First-principles data

* Ra2LuBiO6 [C2/m], on the lattice of Ra2LaBiO6: PBEsol (remark: without LO-TO splitting) maximum zone-center phonon frequency (no LO-TO splitting) 568 cm⁻¹
* H2AlCl5 [P1]: rVV10 V/N 22.5 Å³ per atom
* BaAu2P4 [I4/mmm]: r2SCAN+SOC density of states within about 0.2 eV of the Fermi energy 0.303 states/eV per atom
* InGa2NSb2 [Cm]: PET-OMat-S (machine-learned potential) V/N 24.1 Å³ per atom
* GaBr2I [C2/m], at 2 GPa: LDA lowest zone-center optical phonon frequency (negative if imaginary) 10.76 cm⁻¹
* ordered SnS0.25Se0.75 [R-3m]: LDA V/N 25.0 Å³ per atom
* Rb2CsRhF6 [Fm-3m]: optB88-vdW (remark: without LO-TO splitting) maximum zone-center phonon frequency (no LO-TO splitting) 537 cm⁻¹
* ordered MgS0.25Se0.75 [Cm]: evGW0@r2SCAN theoretical Eg (direct) 4.702 eV
* Ca3AsBr3 [Pm-3m]: PBEsol V/N 28.8 Å³ per atom
* Mg2PI [R3m]: PBEsol E_form -0.78 eV atom⁻¹
* PdAuO2 [R-3m]: HSE06 density of states within about 0.2 eV of the Fermi energy 0.441 states/eV per atom, average Fermi velocity 5.104 10⁵ m/s
* beta-Nb2C: PBEsol resistivity ρ at 300 K 34.3 μΩ·cm; vs lab value: Nb2C (hcp, P63/mmc): resistivity 65 μΩ cm (298 K)
* Rb4SSe [P4/mmm], +1% biaxial strain in the (001) plane, other dimensions held: PBEsol theoretical Eg (direct) 1.857 eV
* V4Fe3W [Im-3m]: r²SCAN (remark: doubtful) volumetric mass density 8.736 g/cm3, average distance from each atom to its closest neighbor 2.578 Å, unit-cell edge length a 5.954 Å, mean W–neighbor distance (8 nearest neighbors) 2.578 Å, mean Fe–neighbor distance (8 nearest neighbors) 2.578 Å
* Rb2PdF6 [P-3m1], on the lattice of K2PdF6: r²SCAN (remark: without LO-TO splitting) maximum zone-center phonon frequency (no LO-TO splitting) 605 cm⁻¹
* LiNbPtCd [F-43m]: PET-OMat-S (machine-learned potential) V/N 16.4 Å³ per atom
* LuH2I [R-3m]: MACE-MPA-0+D3(BJ) (machine-learned potential) V/N 16.2 Å³ per atom
* InAgAs2 [P2/m]: PBEsol density of states within about 0.2 eV of the Fermi energy 0.370 states/eV per atom, Drude plasma energy ħω_p averaged over directions 6.006 eV, direction-averaged ρλ 12.66 10⁻¹⁶ Ω m²
* C40 WSi2, biaxially strained by -1% in the (10-10) plane: PET-MAD-S 1.6+D3(BJ) (machine-learned potential) V/N 12.9 Å³ per atom; vs lab value: unstrained WSi2 (I4/mmm): volume 13.48 Å³/atom (diffraction)
* 2H-MoTe2 [P63/mmc]: rVV10 theoretical band gap 0.68 eV; vs lab value: band gap 0.88 eV (2H, 300 K, infrared measurement at ambient conditions)
* CdAg5 [F-43m]: PBEsol+U density of states within about 0.2 eV of the Fermi energy 0.353 states/eV per atom
* ZnCd2Te3 [P3m1]: HSE06 theoretical band gap 1.55 eV
* Sc3ZnIn2 [P4/mmm]: HSE06 density of states within about 0.4 eV of the Fermi energy 0.453 states/eV per atom, highest zone-center phonon frequency of the computed cell 257.9 cm⁻¹
* ordered Cs1.5K0.5S [P-4m2]: SevenNet-l3i5+D3(BJ) (machine-learned potential) C44 2.68 GPa, highest zone-center phonon frequency of the computed cell 166.5 cm⁻¹, VRH Poisson's ratio 0.365, polycrystalline longitudinal sound velocity 2.604 km s⁻¹, polycrystalline transverse sound velocity 1.200 km s⁻¹, Debye temperature from elastic constants 115.7 K